How well do first-principles methods describe CeRhSn2 (Cmcm)?

### Band gap
| source | value | notes |
|---|---|---|
| DFT-r2SCAN | 0.00 eV | calculated |
| lab | 0 eV | a metal, no gap |